| Crystal | Symmetry | Case | experiment | Functional | Remark | Result |
|---|---|---|---|---|---|---|
| MgIr2Ga2 | P4/mbm | - | - | PET-MAD-S 1.6 (machine-learned potential) | - | heat of formation -0.54 eV per atom |
| coesite (silica) | C2/c, #15 | - | refractive index 1.596 (coesite, at 589 nm, mean index) | G0W0+BSE | - | R(589 nm) 5.412 %; RI at 589 nm 1.606; RI at 193 nm 1.757; extinction coefficient k at 193 nm 0.000 |
| hexagonal LaGaSn | P6/mmm, #191 | - | - | v2-sregTM | - | density of states N(E) averaged over approximately E_F ± 0.2 eV 0.340 states/eV per atom |
| ludlockite PbFe4As10O22 | - | - | - | rVV10 | not the ground state | magnetization M 0.54 μ_B/atom |
| rhombohedral HfCoNiSi3 | R3m, #160 | +1.5% isotropic strain within the (0001) plane | - | HSE06 hybrid DFT | - | density of states N(E) averaged over approximately E_F ± 0.2 eV 0.245 states/eV per atom |
| orthorhombic CoIn2 | Fddd, #70 | pressure: 10 GPa | CoIn2 (Fddd) at ambient pressure: volume 18.46 Å³/atom (diffraction) | r2SCAN meta-GGA | - | V/N 16.6 Å^3/atom |
| tetragonal MnPd3Co3Pt | P4mm, #99 | fixed MnFe3Co3Pt cell | - | PBEsol+DMFT | - | largest long-lived d-shell local moment in the paramagnetic state 3.318 μB; maximum equal-time d-shell moment 3.538 μB |
| tetragonal Mg2Cd2S3Se | P4/mmm, #123 | - | - | MACE-MPA-0 (machine-learned potential) | - | second-order elastic constant C44 34.40 GPa; ν (Hill average) 0.283; longitudinal sound velocity v_l (polycrystalline) 5.089 km s⁻¹; S-wave velocity of the polycrystalline material 2.800 km s⁻¹; Debye temperature (elastic) 340.8 K |
| monoclinic ScAlTa2O8 | P2, #3 | - | - | DFT (PBEsol) | - | density 7.178 g/cm3; mean nearest-neighbour distance 1.929 Å; lattice parameter along the a axis 4.655 Å; b 5.586 Å; c-axis lattice parameter 4.998 Å; conventional-cell β 90.06 degrees |
| tetragonal MgNi2Al | P4/mmm, #123 | - | - | DFT-LDA | - | heat of formation -0.46 eV per atom |
| tetragonal Sr3TiFe2O9 | P4/mmm, #123 | uniaxial strain ε = +0.8% along [110] | - | HSE06 hybrid DFT | - | largest single-site spin moment (m_max) 3.693 μB |
| monoclinic C6HBr2N3O6 | C2, #5 | - | - | r2SCAN+D3(BJ) | doubtful | CBM effective mass 4.01 m₀ |
| MgSn2O3 | C2/m | -3% biaxial strain in the (001) plane | - | DSH | - | theoretical minimum direct band gap 2.827 eV |
| A15 triniobium tin | - | uniaxial strain ε = +1.6% along [001] | - | r2SCAN meta-GGA | - | density of states N(E) averaged over approximately E_F ± 0.2 eV 1.208 states/eV per atom; strain energy E_s -0.694 meV per atom; stress along the uniaxial loading direction (positive for tension) 1.359 GPa |
| ZnS | P3m1 | at 2 GPa | ZnS (sphalerite, F-43m) at ambient pressure: band gap 3.6 eV | optB88-vdW | - | theoretical minimum direct band gap 2.073 eV |
| triclinic C36H30O6 | P-1, #2 | - | - | HSE06+D3 | - | V/N 9.5 Å^3/atom |
| Lu2SbO2 | I4/mmm | - | - | r2SCAN meta-GGA | - | density 9.083 g/cm3; mean nearest-neighbour distance 2.425 Å; lattice parameter along the a axis 3.761 Å; c-axis lattice parameter 13.02 Å; average distance from the Sb site to its 20 nearest neighbors 3.628 Å |
| tetragonal NdOAt | P4/nmm, #129 | - | - | DFT-LDA | - | largest single-site spin moment (m_max) 3.045 μB |
| hexagonal TaPtSi | P-62m, #189 | - | TaPtSi (Pnma): Debye temperature 318 K (polycrystal, calorimetric, low-temperature specific heat) | DFT (PBEsol) | - | second-order elastic constant C33 345.5 GPa; second-order elastic constant C44 131.4 GPa; ν (Hill average) 0.297; longitudinal sound velocity v_l (polycrystalline) 5.136 km s⁻¹; S-wave velocity of the polycrystalline material 2.758 km s⁻¹; Debye temperature (elastic) 371.9 K |
| rhombohedral Ti4VC2N3 | R3m, #160 | - | - | r2SCAN meta-GGA | - | theoretical bandgap energy 0.00 eV |
| trigonal CoNiW2P4 | P-3m1, #164 | pressure: 3 GPa | - | AM05 | - | density of states N(E) averaged over approximately E_F ± 0.2 eV 0.322 states/eV per atom |
| CdMoF6 | R-3 | +0.8% biaxial strain in the (0001) plane | - | PET-OMat-S (machine-learned potential) | doubtful: it relaxed to a cell whose proportions differ from the given one's by over 8% | strain energy E_s 0.088 meV per atom; average in-plane stress (σ_xx + σ_yy)/2 (tensile > 0) 0.113 GPa |
| Au5Al3 | Cmmm | on the lattice of Pt5Al3 | - | DFT (PBEsol) | - | theoretical bandgap energy 0.00 eV |
| orthorhombic ZnGaF5 | Immm, #71 | uniaxial strain ∥ [100]: +3%, transverse dimensions constant | - | DFT (PBEsol) | - | CBM effective mass 0.41 m₀ |